First-principles data

Q: What does DFT (r2SCAN) give for 15R-SZn?
A: The mean electron mass is 0.20 m_e.
Experiment gives SZn (F-43m) an electron mass of 0.2 m_e (infrared cyclotron resonance in pulsed fields).

Task: estimate the DFT-PBEsol result for orthorhombic Al₂CuIr₂MnZr₂ (space group No. 42).
Answer: volume 14.9 Å³/atom

Task: estimate the r2SCAN+SOC result for orthorhombic AuC₂V₅ (space group No. 71) (remark: doubtful: it includes the strain energy of another functional's geometry).
Answer: energy of formation -0.44 eV/atom

Task: estimate the HSE06+D3 result for triclinic C₁₀H₁₀O₄S₂ (space group No. 2).
Answer: longest distance from H to its first shell of neighbours 1.093 Å

Task: estimate the r2SCAN-L result for orthorhombic Cd₃SeSnTe₃ (space group No. 38) (shear strain of +1.5% between the [100] and [010] directions).
Answer: energy relative to the unstrained cell 0.251 meV/atom and shear stress 0.157 GPa

Q: What does SevenNet-l3i5 (machine-learned potential) give for hexagonal Ga₂RuZr₆ (space group No. 189)?
A: The bulk modulus is 101 GPa.

Q: What does DFT-PBEsol give for ZrHf2TaSi4 (space group Pmmm)?
A: The energy of formation is -0.49 eV/atom.

Q: What does MACE-MPA-0 (machine-learned potential) give for rhombohedral BaCa₂Cu₂Si₂ (space group No. 166)?
A: The volume is 26.8 Å³/atom.

Q: What does DFT (r2SCAN) give for trigonal GeSi₅Sn₆ (space group No. 156) ((11-20) plane strained biaxially by -0.75%)?
A: The lattice constant a is 4.219 Å, the lattice constant c is 20.97 Å, the density is 4.722 g/cm³, the mean distance to the nearest neighbour is 2.531 Å, the shortest distance from Si to its first shell of neighbours is 2.366 Å and the longest distance from Si to its first shell of neighbours is 2.602 Å.

Q: What does DFT (r2SCAN) give for tetragonal Fe₅Ni₂PdPt₂ (space group No. 123) ((100) plane strained biaxially by -1.2%)?
A: The net moment is 1.74 μB/atom.

Task: estimate the GLLB-SC result for tetragonal O₂Sn (space group No. 122).
Answer: calculated smallest direct gap 5.261 eV
In experiments on O2Sn (P42/mnm), the band gap is 3.6 eV (300 K, optical).

Q: What does PET-MAD-S 1.6 (machine-learned potential) give for orthorhombic BiGeSe₂Y₄ (space group No. 74) ((001) plane strained biaxially by -3%)?
A: The volume is 25.1 Å³/atom.

Q: What does SevenNet-0 (machine-learned potential) give for tetragonal AgNiSi₂Zr (space group No. 119) (remark: without LO-TO splitting)?
A: The top optical phonon is 531 cm-1.

Q: What does DFT-PBEsol give for triclinic ordered ZnSi₀.₇₅Ge₀.₂₅O₃ (space group No. 2) (pressurized to 7.5 GPa)?
A: The volume is 8.3 Å³/atom.

Q: What does r2SCAN+rVV10 give for trigonal MoSe₃Te₃W₂ (space group No. 156) (pressurized to 3 GPa)?
A: The lattice constant a is 3.390 Å, the lattice constant c is 19.82 Å, the density is 9.120 g/cm³, the mean distance to the nearest neighbour is 2.618 Å, the shortest distance from Te to its first shell of neighbours is 2.709 Å and the longest distance from Te to its first shell of neighbours is 2.737 Å.

Task: estimate the hybrid DFT (HSE06) result for tetragonal BaCaCuGe₃Zn₄ (space group No. 115) ((001) plane strained biaxially by +3%).
Answer: density of states within about 0.4 eV of the Fermi level 0.283 states/eV per atom, energy relative to the unstrained cell 8.043 meV/atom and mean in-plane stress, positive in tension 1.978 GPa